Computed values

monoclinic Sc6S5 (space group C2/m, No. 12), (110) slab, film 15.5 angstroms in thickness; PBEsol; vacuum work function: 2.93 eV
triclinic Gd2Ge2O7 (space group P1, No. 1), neutral Gd vacancy (site 2 of 4), 44-atom supercell; r2SCAN; total spin magnetic moment of the cell: 50 μB; highest spin magnetic moment among all atomic sites: 6.756 μB
tetragonal Mg4GaSn5 (space group P4/mmm, No. 123), (101) slab, film 9.9 angstroms in thickness; WC; calculated bandgap energy: 0.00 eV
orthorhombic Cs2PdSb2 (space group Cmcm, No. 63), (010) slab, film 22.6 angstroms in thickness; HISS; ionisation energy: 2.66 eV
ilmenite-type ZnTiO3, Rh substitutional on Ti, on 1 of 8 sublattice sites; PBEsol+U; calculated maximum gap around the Fermi energy: 1.953 eV; calculated gap between the highest occupied and lowest unoccupied levels: 0.000 eV; vs experiment: undoped ZnTiO3 (R-3): band gap 3.1 eV
KThCuS3 (space group Cmcm); HSE06; calculated maximum gap around the Fermi energy: 2.948 eV; calculated gap between the highest occupied and lowest unoccupied levels: 2.948 eV; vs experiment: band gap 2.95 eV (optical measurement)
ZnTe (space group R-3m), sheet, 2 layers; HSE06+D3; calculated Eg^dir: 1.831 eV; orientationally averaged effective hole mass (harmonic average): 0.244 m0; vs experiment: bulk ZnTe (F-43m): band gap 2.39 eV (2 K)
rhombohedral AlB3As4 (space group R3m, No. 160); PBEsol; density of states within about 0.2 eV of the Fermi energy: 0.086 states/eV per atom
orthorhombic Sc2ZrO (space group Cmmm, No. 65); r2SCAN+D3(BJ)-ATM; density of states within about 0.2 eV of the Fermi energy: 0.872 states/eV per atom; average Fermi velocity: 3.038 10⁵ m/s
hexagonal Nb4AuSiC2 (space group P-6m2, No. 187), (11-20) slab, film 7.9 angstroms in thickness; PBEsol; calculated bandgap energy: 0.00 eV
monoclinic CaMg3Zn (space group P21/m, No. 11), (010) slab, film 6.4 angstroms in thickness; BEEF-vdW (remark: doubtful: it includes the strain energy of another functional's geometry); surface energy σ: 0.73 J/m²
trigonal CoPbO6At (space group P312, No. 149); PBEsol; ΔHf: -0.78 eV atom⁻¹
orthorhombic MnSnSb2O8 (space group Cmmm, No. 65), (010) slab, film 10.2 angstroms in thickness; HSE06 (remark: not the ground state); ionisation energy: 6.55 eV
tetragonal YCuBC (space group P4/nmm, No. 129); LDA; elastic modulus C33: 282.2 GPa; elastic modulus C44: 77.71 GPa; isotropic Poisson ratio (VRH): 0.260; vL (polycrystal): 6.804 km s⁻¹; transverse acoustic velocity vT in polycrystalline form: 3.875 km s⁻¹; Debye temperature from elastic constants: 561.3 K
HfZr3Ni4Ga2Sb2 (space group C2); SevenNet-l3i5 (machine-learned potential); bulk modulus: 126 GPa
rhombohedral SrPbH6 (space group R-3, No. 148); WC; density of states within about 0.4 eV of the Fermi energy: 0.114 states/eV per atom
hexagonal MgGdIn (space group P-62m, No. 189), neutral Ar at an interstitial site, 27-atom supercell; r2SCAN (remark: doubtful: the average over energy may be far from the value at the Fermi level itself, and can even change the other way); density of states within about 0.4 eV of the Fermi energy: 0.404 states/eV per atom; spin polarization near the Fermi level: 22.70 %
orthorhombic ordered Ba0.5Ca0.5O (space group Pnma, No. 62), (010) slab, film 3.7 angstroms in thickness; r2SCAN+rVV10; calculated Eg^dir: 1.563 eV
hexagonal Sr5Ir3O12 (space group P-62m, No. 189), Ru substitutional on Ir, on 1 of 6 sublattice sites; r2SCAN+D3(BJ) (remark: doubtful: the cells may be in different spin or electronic states, so their differences needn't come from the stated change); ΔE_sub: -1.87 eV
spinel ZnGa2O4, Ge substitutional on Zn, on 1 of 4 sublattice sites; r2SCAN; a: 8.410 angstrom; average bond length at the dopant site (4 nearest neighbors): 2.097 angstrom; volume change per atom: 2.989 %
monoclinic La8AgCu2 (space group C2/m, No. 12), (110) slab, film 14.9 angstroms in thickness; PBEsol; vacuum work function: 2.76 eV
tetragonal La2Pd3InSn4 (space group P-4m2, No. 115), neutral Sn vacancy (site 3 of 3), 30-atom supercell; r2SCAN; density of states within about 0.4 eV of the Fermi energy: 0.447 states/eV per atom
orthorhombic BaMnF4 (space group Cmc21, No. 36), (010) slab, film 7.5 angstroms in thickness; HSEsol (remark: not the ground state); total magnetic moment per atom: 0.83 μB/atom
pyrite-type GeN2 (space group Pa-3), (001) surface, 9.4 Å film; PBEsol; EA: 3.89 eV
cubic Li (space group Im-3m, No. 229); WC; cell volume per atom: 20.3 Å³ per atom; vs experiment: volume 21.63 Å³/atom (293 K, diffraction)
Y7ScO12 (space group Pm); mBEEF; me*: 0.84 m0
Sc3GaO (space group P63/mmc), Sn substituting for Ga, 1 in 6; r2SCAN; a: 6.152 angstrom; lattice parameter c: 5.117 angstrom; average bond length at the dopant site (12 nearest neighbors): 3.119 angstrom; volume change per atom: 1.190 %
orthorhombic Cs2InBr2Cl3 (space group Fmm2, No. 42); PBEsol; ΔHf: -1.59 eV atom⁻¹
Ir2AlGaO8 (space group Imm2); PBEsol; density of states within about 0.4 eV of the Fermi energy: 0.359 states/eV per atom; ΔH_mix relative to IrGaO4 (I41md) and IrAlO4 (I41md): 2.435 meV per atom
orthorhombic AuAgCu2 (space group Pmmm, No. 47), (110) slab, film 8.8 angstroms in thickness; r2SCAN (remark: doubtful); density of states within about 0.2 eV of the Fermi energy: 0.385 states/eV per atom
orthorhombic ordered HfTa0.5Nb0.5O4 (space group Cmm2, No. 35); PBEsol (remark: without LO-TO splitting); highest optical phonon frequency at Γ: 675 1/cm
orthorhombic SiO2 (space group Ibam, No. 72); HSE06; calculated maximum gap around the Fermi energy: 7.517 eV; calculated gap between the highest occupied and lowest unoccupied levels: 7.517 eV; vs experiment: SiO2 (phase not stated): band gap 8.8 eV (approximate value)